First-principles data

Experimentally, NdCrO3 (Pnma) has an optical gap of 3.1 eV (at room temperature, from a Tauc plot of absorption, on a polycrystal). HSE06 gives neodymium chromium oxide (NdCrO3) (space group Pnma, No. 62) (remark: 4f levels left out) a theoretical smallest valence-to-conduction band separation at the same k-point of 4.47 eV.
HSE06 predicts that Ba2Zn3As2O2 (space group I4/mmm, No. 139) has a theoretical smallest valence-to-conduction band separation at the same k-point of 1.11 eV, a mass per unit volume of 6.24 g/cc and a formation energy ΔE_cp relative to the most competing phases of 10 meV per atom.